DFT results

Within GW (G₀W₀@PBEsol), a sulfur substitutional on oxygen (S(O)) (next to 5 Ca and 1 Mg) in Ca₃MgO₄ (space group Cmmm) (1 out of 16) is found to have a theoretical maximum bandgap in the neighbourhood of the Fermi energy of 5.335 eV and a theoretical ε(lowest unoccupied) − ε(highest occupied) of 5.335 eV.

Within r2SCAN, an aluminum substitutional on magnesium (Al(Mg)) in MgZn₂O₃ (space group C222₁) (1 out of 8) is found to have a theoretical maximum bandgap in the neighbourhood of the Fermi energy of 1.989 eV and a theoretical ε(lowest unoccupied) − ε(highest occupied) of 0.000 eV. Experimentally, MgZn2O3 (alloy, P63mc) has a band gap of 3.99 eV (film, optical transmission).

An antimony substitutional on phosphorus (Sb(P)) in GaAl₅PAs₅ (space group Pmm2) (1 out of 4) was studied in r²SCAN+rVV10, where its theoretical maximum bandgap in the neighbourhood of the Fermi energy equals 1.635 eV and its theoretical ε(lowest unoccupied) − ε(highest occupied) equals 1.635 eV.

MnZnTi₂O₆ (space group R3) was studied in r2SCAN, where its theoretical maximum bandgap in the neighbourhood of the Fermi energy equals 1.716 eV and its theoretical ε(lowest unoccupied) − ε(highest occupied) equals 1.716 eV.

Within HSE06, InAl₃PAs₃ (space group P3m1) is found to have a theoretical maximum bandgap in the neighbourhood of the Fermi energy of 1.775 eV and a theoretical ε(lowest unoccupied) − ε(highest occupied) of 1.775 eV.

Within DSH, a vanadium substitutional on niobium in high-temperature tetragonal niobium oxide phosphate (1 out of 4) is found to have a theoretical maximum bandgap in the neighbourhood of the Fermi energy of 4.652 eV and a theoretical ε(lowest unoccupied) − ε(highest occupied) of 4.652 eV.

Within HSE06, an arsenic substitutional on nitrogen (As(N)) (site 2 of 3) in ScIn₅N₆ (space group P31m) (1 out of 18) is found to have a theoretical maximum bandgap in the neighbourhood of the Fermi energy of 1.224 eV and a theoretical ε(lowest unoccupied) − ε(highest occupied) of 1.224 eV.

Within r²SCAN+D3(BJ), a rhenium substitutional on magnesium (Re(Mg)) (4-fold site) in magnesium orthosilicate (space group Cmc2₁) (1 out of 12) is found to have a theoretical maximum bandgap in the neighbourhood of the Fermi energy of 1.938 eV and a theoretical ε(lowest unoccupied) − ε(highest occupied) of 1.154 eV. As measured, undoped Mg2SiO4 (forsterite, Pnma) has a band gap of 8.8 eV (298 K, approximate value).

InGa₅Sb₆ (space group R3) was studied in PBE0, where its theoretical maximum bandgap in the neighbourhood of the Fermi energy equals 1.134 eV and its theoretical ε(lowest unoccupied) − ε(highest occupied) equals 1.134 eV.

A tellurium substitutional on selenium (Te(Se)) (site 1 of 7) in a sheet of In₂Ga₆Se₇S (1 out of 14) was studied in r2SCAN, where its theoretical maximum bandgap in the neighbourhood of the Fermi energy equals 2.121 eV and its theoretical ε(lowest unoccupied) − ε(highest occupied) equals 2.121 eV.

GdVO4 (space group I41/amd) was studied in DD-r²SCANH, where its theoretical maximum bandgap in the neighbourhood of the Fermi energy equals 5.245 eV, its theoretical ε(lowest unoccupied) − ε(highest occupied) equals 5.245 eV and its highest spin moment of any atom equals 6.959 Bohr magnetons.

Within HSE06, an antimony substitutional on zinc (Sb(Zn)) (site 1 of 5) in MgZn₅SSe₅ (space group Cm) (1 out of 15) is found to have a theoretical maximum bandgap in the neighbourhood of the Fermi energy of 1.054 eV, a theoretical ε(lowest unoccupied) − ε(highest occupied) of 1.054 eV, a net spin magnetization integrated over the cell of 1 Bohr magnetons and a highest spin moment of any atom of 0.371 Bohr magnetons.